First-principles data

Sn₂BaRaO₆ [No. 187] / r2SCAN / volume: 14.9 Å³/atom
InTl₂Ca [No. 123] / PBEsol / volume: 26.4 Å³/atom
MoO₃·H₂O [No. 4] / r2SCAN+rVV10 / volume: 10.0 Å³/atom
CaLiSb₂ [No. 129] / r2SCAN+rVV10 / volume: 25.4 Å³/atom
Bi₂Pd₂Sr [No. 11] / r2SCAN+rVV10 / volume: 25.1 Å³/atom
NbBr2F2 [Cmmm] / rev-vdW-DF2 / volume: 21.7 Å³/atom
InSr₂I₄Br [No. 140] / r2SCAN+rVV10 / volume: 36.7 Å³/atom
RhZrSb [No. 216] / r2SCAN / volume: 20.8 Å³/atom
SnCd₃Se₅ [No. 21] / r2SCAN+rVV10 / volume: 28.5 Å³/atom
SnAl₂CdSb₄ [No. 121] / r2SCAN+rVV10 / volume: 31.6 Å³/atom
Ra₂IBrF₂ [No. 129] / r2SCAN / volume: 29.6 Å³/atom
NaSbTe2 [R-3m] / PBEsol / volume: 30.9 Å³/atom
PtLa [No. 225] / r2SCAN+rVV10 / volume: 26.6 Å³/atom
LiAt [No. 225] / r2SCAN+rVV10 / volume: 29.3 Å³/atom
BaNa₄As₂Se [No. 140] / r2SCAN+rVV10 / volume: 27.1 Å³/atom
YNaTe₂ [No. 166] / r2SCAN / volume: 31.8 Å³/atom
CuPaP₂ [No. 156] / r2SCAN / volume: 20.7 Å³/atom
BiLiCl₄ [No. 13] / r2SCAN+rVV10 / volume: 24.7 Å³/atom
LaPbO₂Cl [No. 123] / r2SCAN / volume: 21.3 Å³/atom
RbHI₂ [No. 140] / r2SCAN+rVV10 / volume: 36.4 Å³/atom
PtPrSb [No. 216] / r2SCAN / volume: 25.9 Å³/atom
cubic Na₃SbSe₄ / r2SCAN+rVV10 / volume: 25.6 Å³/atom; vs experiment: volume = 26.38 Å³/atom (diffraction)
ordered Ba₀.₇₅Ca₀.₂₅Br₂ [No. 215] / r2SCAN / volume: 37.0 Å³/atom
HgSn5 [P6/mmm] / r2SCAN / volume: 26.9 Å³/atom